Computed values

Al5Ga3Te4Se4, neutral Ga-on-Se antisite (GaSe) (site 1 of 3) in a sheet, pure-element reservoirs, 32-atom supercell
functional: PBEsol
formation enthalpy: 3.17 eV

γ-AlH3, Ge substituting for Al (GeAl) (site 2 of 2), with 8.33% germanium
functional: PBE0
theoretical widest DOS gap near the Fermi level EF: 2.633 eV
theoretical gap between the highest occupied and lowest unoccupied levels: 0.000 eV
lab value: undoped AlH3 (R-3c): optical gap = 3.72 eV (powder, UV-vis diffuse reflectance absorption edge)